According to DFT-PBEsol, Cu(Ru) in Al₃CoPtRu (P4mm, No. 99) (sublattice concentration 1/4) (remark: doubtful) has a total spin magnetic moment of the cell of 1.618 μ_B.
According to rSCAN, Br₂F₂LiSb (1 0 0) (Pmn2₁, No. 31) (7.8-Å-thick slab) has a calculated direct band gap of 3.525 eV.
According to DFT-PBEsol, Si₅Sn (I4̄m2, No. 119) has a bulk modulus B_0 of 82 GPa.
According to SevenNet-l3i5+D3(BJ) (machine-learned potential), the (001) surface of LiAlO2 (P41212) (7.9 Å film) has a surface energy of 1.96 J m⁻².
According to DFT-r2SCAN, PdPtS2 (I4122) has a bulk modulus B_0 of 127 GPa.
According to DFT-PBE, the (001) surface of FeB-type TiSi (Pnma) (7.5 Å film) has a surface energy of 2.43 J m⁻².
At the DFT-HSE06 level, Au(Cd) (next to 1 S and 3 Se) in Cd₂S₃SeZn₂ (P3m1, No. 156) (sublattice concentration 1/8) (remark: doubtful) shows a total spin magnetic moment of the cell of 0.000 μ_B and a largest on-site spin moment of 0.000 μ_B.
At the DFT-PBEsol level, O(S) in FeIn₂S₄ (I4₁/amd, No. 141) (sublattice concentration 1/16) shows an a of 7.354 angstrom, a unit-cell edge length c of 10.39 angstrom, a mean distance between the dopant and the closest atom of 1.989 angstrom and a ΔV_atom/V_atom of -2.889 %.
According to PBEsol+D3(BJ), GeO₈Si₂Sn (Pm, No. 6) has a m_e* of 0.32 m_0.
At the DFT-PBE level, Mn₃Sn (P6₃/mmc, No. 194) shows an a of 5.445 angstrom, a unit-cell edge length c of 4.318 angstrom, a mass per unit volume of 8.495 g/cm³, a mean nearest-neighbor separation of 2.536 angstrom and a minimum distance between any two atoms of 2.472 angstrom. When it is measured, a = 5.674, c = 4.537 Å (Ni3Sn (D0_19) type, Sn-saturated at 475-635 C, X-ray diffraction).
According to rVV10, V(C)⁰ (site 2 of 2) in C (R3̄m, No. 166) (36-atom host supercell, chemical potentials taken from the elemental phases) has a formation energy E_f of 7.66 eV.
At the PET-MAD-S 1.6+D3(BJ) (machine-learned potential) level, Be₂SeTe (P4̄m2, No. 115) shows an excess enthalpy over a mechanical mixture of F4̄3m BeTe and F4̄3m BeSe of 37.08 meV per atom.
According to DFT-PBE, InN₅Sc₄ (1 1 0) (I4/mmm, No. 139) (4.5-Å-thick slab) has an electron affinity of 2.71 eV.
At the DFT-PBE level, the (110) surface of rock-salt SnSe (Fm-3m) (6.3 Å film) shows a calculated band-gap energy of 0.00 eV. Measurements on bulk SnSe (Pnma) find a band gap of 0.85 eV (300 K, infrared absorption edge).
According to SCAN, a sheet of NbMoSe4 (remark: doubtful) has an electronic density of states near the Fermi level (within about 0.4 eV) of 0.494 states/eV per atom.
According to TPSS, Ta3Nb2VN6 (P31m) has an electronic density of states near the Fermi level (within about 0.4 eV) of 0.157 states/eV per atom.
According to HSE06@PBE, a sheet of Br₂Pb (P6₃mc, No. 186) (4-layer slab) has a calculated direct band gap of 3.387 eV. In the lab, bulk Br2Pb (Pnma) shows a band gap of 4.1 eV (8 K, two-photon excitation spectroscopy).
According to r²SCAN+D4, P₄SSe₅ (Cm, No. 8) has a calculated band-gap energy of 0.00 eV.
According to PET-MAD-S 1.6 (machine-learned potential), Ag₂BiCsK₃Sb (Pm, No. 6) has a volume per atom of 37.1 Å3/atom.
According to MACE-MPA-0+D3(BJ) (machine-learned potential), Ag(Cd) in Br₄CdHg (P4̄m2, No. 115) (+2% biaxial strain in the (001) plane, 1/4 doping) has a substitution energy E_sub of 2.08 eV.
According to HSE06@PBE, the (10-10) surface of wurtzite AlP (P63mc) (16.7 Å film) has an electron affinity of 3.59 eV.
At the DFT-PBEsol level, HfO₆Pb₂Ti (Amm2, No. 38) shows an a of 7.922 angstrom, a unit-cell parameter b of 5.733 angstrom and a unit-cell edge length c of 5.874 angstrom.
According to DFT (LDA), the (10-10) surface of InAlS3 (R-3) (5.5 Å film) has a calculated band-gap energy of 1.59 eV.
According to DFT-PBEsol, the (100) surface of YSc2InN4 (I-4m2) (11.5 Å film) has a mean nearest-neighbor separation of 2.216 angstrom, an extent of the slab's atomic coordinates along the surface normal of 9.396 angstrom and a minimum distance between any two atoms of 2.159 angstrom.